{"compound": "Fr2AgYBr2Cl4", "space_group": "I4/mmm", "method": "HISS", "calculated bandgap energy [eV]": 5.55}
{"compound": "Zr2AuAg", "space_group": "Cmmm", "method": "rev-vdW-DF2", "calculated bandgap energy [eV]": 0.00}
{"compound": "MnCo2Sn", "space_group": "Fm-3m", "system": "+3.38% shear strain between [110] and [001]", "method": "HSE06 hybrid DFT", "calculated bandgap energy [eV]": 0.00}
{"compound": "full-Heusler MnCo2Al", "system": "+2.4% biaxial strain in the (111) plane", "method": "HSE06 hybrid DFT", "calculated bandgap energy [eV]": 0.00}
{"compound": "PtTiNb2S8", "space_group": "P3m1", "system": "+2.4% biaxial strain in the (0001) plane", "method": "r2SCAN+D3(BJ)", "calculated bandgap energy [eV]": 0.00}
{"compound": "TiCu4Al", "space_group": "F-43m", "method": "r2SCAN meta-GGA", "calculated bandgap energy [eV]": 0.00}
{"compound": "ordered InTe0.5S0.5", "space_group": "P1", "method": "r2SCAN meta-GGA", "calculated bandgap energy [eV]": 1.08}
{"compound": "Zr2PbGeS6Se2", "space_group": "Cm", "system": "at 4.5 GPa", "method": "PBEsol0", "calculated bandgap energy [eV]": 1.45}
{"compound": "Pd2Si", "space_group": "Fm-3m", "method": "PBEsol+DMFT", "calculated bandgap energy [eV]": 0.00, "experiment": "Pd2Si (P-62m): band gap 0 eV (a metal, no gap)"}
{"compound": "NaRbK2OI2", "space_group": "I4mm", "method": "PBEsol0", "calculated bandgap energy [eV]": 3.13}
{"compound": "MgTaNi2", "space_group": "P4/mmm", "method": "OFR2", "calculated bandgap energy [eV]": 0.00}
{"compound": "BeZnS2", "space_group": "P-4m2", "system": "-1.5% biaxial strain in the (001) plane", "method": "rSCAN", "calculated bandgap energy [eV]": 3.37}
{"compound": "Mn3Te4", "space_group": "R-3m", "method": "HSE06 hybrid DFT", "calculated bandgap energy [eV]": 0.00}
{"compound": "CuGeNS", "space_group": "P63mc", "method": "HSE06 hybrid DFT", "calculated bandgap energy [eV]": 0.00}
{"compound": "LiBaN", "space_group": "P42/mmc", "system": "on the lattice of LiSrN", "method": "HSE03", "calculated bandgap energy [eV]": 0.00}
{"compound": "ZnPtAl5", "space_group": "P4/mmm", "method": "HSE06 hybrid DFT", "calculated bandgap energy [eV]": 0.00}
{"compound": "Cu2CdHfSe2Te2", "space_group": "Fmm2", "system": "+1% biaxial strain in the (001) plane, other dimensions held", "method": "HISS", "calculated bandgap energy [eV]": 1.92}
{"compound": "HfSnO4", "space_group": "Cmmm", "system": "-4.5% biaxial strain in the (001) plane, other dimensions held", "method": "HSE06 hybrid DFT", "calculated bandgap energy [eV]": 4.84}
{"compound": "ordered Ga0.25Al0.75N", "space_group": "C2/m", "method": "WC", "calculated bandgap energy [eV]": 3.16, "experiment": "Ga0.25Al0.75N (alloy, wurtzite, P63mc): band gap 5.25 eV (film, 300 K, deep-UV photoluminescence)"}
{"compound": "BaSr2S3", "space_group": "P-3m1", "method": "r2SCAN-L", "calculated bandgap energy [eV]": 2.55}
{"compound": "InHSe", "space_group": "P-1", "method": "HSE06+D3(BJ)", "calculated bandgap energy [eV]": 2.26}
{"compound": "ordered Ge0.5Si0.5C", "space_group": "R3m", "system": "at 5 GPa", "method": "WC", "calculated bandgap energy [eV]": 0.28}
{"compound": "MnC2N2S2", "space_group": "P-1", "method": "r2SCAN+rVV10", "calculated bandgap energy [eV]": 1.93, "experiment": "MnC2N2S2 (C2/m): band gap 4.2 eV (powder, diffuse reflectance)"}
{"compound": "In4N2PAs", "space_group": "I-4", "system": "-1.5% biaxial strain in the (001) plane", "method": "HSE06 hybrid DFT", "calculated bandgap energy [eV]": 0.49}